First-principles data

r2SCAN run on rhombohedral BaMgS2O8 (R-3, rhombohedral), -1.2% biaxial strain in the (10-10) plane finished: strain perpendicular to the (10-10) plane = 0.773 %
evGW0@PBEsol run on rhombohedral MgCdZnO3 (R3m, rhombohedral) finished: calculated band-gap energy = 1.87 eV
r2SCAN run on tetragonal Rb2CaBr2I2 (I4/mmm, tetragonal) finished: CBM effective mass = 0.35 m_0
PBEsol run on tetragonal SrRhGe2Si (I4mm, tetragonal) finished: electrical resistivity at 300 K = 23.0 uOhm cm
PBEsol run on monoclinic Rh4As4SO3 (Cm, monoclinic) finished: CBM effective mass = 0.66 m_0
HSE06 run on cubic LiTiRhSn (F-43m, cubic) finished: calculated band-gap energy = 1.64 eV
r2SCAN run on rocksalt magnesium selenide, +2.4% uniaxial strain along [001] finished: calculated lowest direct bandgap = 3.258 eV; vs experimental value: unstrained MgSe (zinc blende, F-43m): band gap 4.05 eV (300 K)
PET-OMat-S (machine-learned potential) run on hexagonal PdPtGe (P63mc, hexagonal) finished: mean atomic volume = 16.3 Å^3/atom
r2SCAN+SOC run on alpha-Sr2VO4, +1% biaxial strain in the (001) plane finished: magnetic moment per atom = 0.14 μB/atom
B3LYP run on β-PbO2 (P42/mnm), -1.5% uniaxial strain along [100] finished: mean atomic volume = 14.4 Å^3/atom; vs experimental value: unstrained PbO2 (P42/mnm): volume 13.88 Å³/atom (diffraction)
SevenNet-l3i5 (machine-learned potential) run on NbVW2 (P4/mmm) finished: ΔEf = -0.13 eV atom⁻¹
r2SCAN+D3(BJ) run on trigonal ZrPt2Se6 (P-3m1, trigonal), at 8 GPa (remark: without LO-TO splitting) finished: ω_max(Γ) = 284 1/cm
rVV10 run on tetragonal Sc2CrN3 (I4/mmm, tetragonal) (remark: not the ground state) finished: density of electronic states g(E) within roughly 0.2 eV on either side of the Fermi level = 0.247 states/eV per atom, spin polarization near the Fermi level = 64.85 %, largest atomic spin magnetic moment = 2.547 Bohr magnetons
PBEsol run on orthorhombic BaSi2 (Pnma), +1% uniaxial strain along [001] (remark: doubtful) finished: static εr = 20.4
r2SCAN+D3(BJ) run on Sc2Hf2O7 (Fd-3m) finished: CBM effective mass = 0.69 m_0
PBEsol run on MgCd4S2Se3 (Imm2), +3% biaxial strain in the (001) plane finished: ΔE vs. the undeformed cell = 6.069 meV per atom, mean in-plane stress σ∥ (positive = tensile) = 1.209 GPa
HSE12 run on trigonal TiNbCN (P-3m1, trigonal) finished: calculated band-gap energy = 0.00 eV
HSE12s run on ZrTiNbN3 (P3m1) finished: calculated band-gap energy = 0.00 eV
r2SCAN run on Z phase (NbCrN), -1% uniaxial strain along [001] finished: lattice parameter a = 3.014 angstrom, unit-cell edge length c = 7.284 angstrom, ρ_calc = 7.976 g/cc, mean nearest-neighbour (NN) spacing = 2.063 angstrom, d_min(Cr–first shell) = 2.020 angstrom, d_max from Cr to its first coordination shell = 2.020 angstrom; vs experimental value: unstrained NbCrN (P4/nmm): a = 3.037, c = 7.391 Å (diffraction)
TPSS run on orthorhombic VIr3 (Pmmn, orthorhombic) (remark: doubtful: it includes the strain energy of another functional's geometry) finished: energy relative to the P63/mmc phase = 53.31 meV per atom
N12 run on hexagonal Nb4ZnSiC2 (P-6m2, hexagonal) finished: ΔEf = -0.60 eV atom⁻¹
PBEsol run on trigonal PbCdSnS3 (P3m1, trigonal), -0.75% biaxial strain in the (0001) plane (remark: without LO-TO splitting) finished: ω_max(Γ) = 246 1/cm
HSE06+BSE run on rhombohedral CaLa2SnO6 (R3, rhombohedral) finished: index of refraction at 589 nm (excitons included) = 2.084
HSE06+D3(BJ) run on ZrP2O6F2 (P-3m1), +3% biaxial strain in the (0001) plane, other dimensions held finished: calculated lowest direct bandgap = 5.695 eV, ΔE vs. the undeformed cell = 16.87 meV per atom, mean in-plane stress σ∥ (positive = tensile) = 6.299 GPa
r2SCAN run on monoclinic Rb2LaBiTe4 (P2/m, monoclinic) finished: mean atomic volume = 40.4 Å^3/atom
Stillinger-Weber (force field) run on rhombohedral CdZn4S3Te2 (R3m, rhombohedral), at 1 GPa finished: mean atomic volume = 24.0 Å^3/atom
HISS+SOC run on tetragonal Ag4Zn2Al (I4/mmm, tetragonal) finished: calculated band-gap energy = 0.00 eV
r2SCAN run on trigonal silver aluminium selenide (AgAlSe2) (P3m1, trigonal), -1.5% biaxial strain in the (0001) plane finished: mean atomic volume = 20.9 Å^3/atom; vs experimental value: unstrained AgAlSe2 (I-42d): volume 23.83 Å³/atom (diffraction)
HSE06 run on M-YTaO4 (C2/c) finished: calculated lowest direct bandgap = 5.913 eV; vs experimental value: band gap 5.0 eV (transmittance)
PBEsol run on Cd6ZnSe3Te4 (R3m) finished: elastic constant C33 = 77.53 GPa, elastic constant C44 = 13.18 GPa, Poisson's ratio from the Hill-averaged bulk and shear moduli = 0.349, longitudinal sound speed in the polycrystalline material = 3.405 km s⁻¹, transverse wave speed cT in a polycrystalline solid = 1.641 km s⁻¹, ΘD (elastic) = 175.6 K
PET-OMat-S (machine-learned potential) run on HfZrNi4Al2 (P-6m2) finished: elastic constant C44 = 57.06 GPa, Poisson's ratio from the Hill-averaged bulk and shear moduli = 0.315, longitudinal sound speed in the polycrystalline material = 5.410 km s⁻¹, transverse wave speed cT in a polycrystalline solid = 2.811 km s⁻¹, ΘD (elastic) = 383.9 K
HSEsol run on monoclinic BaHfAs2O8 (C2/m, monoclinic) finished: calculated lowest direct bandgap = 6.071 eV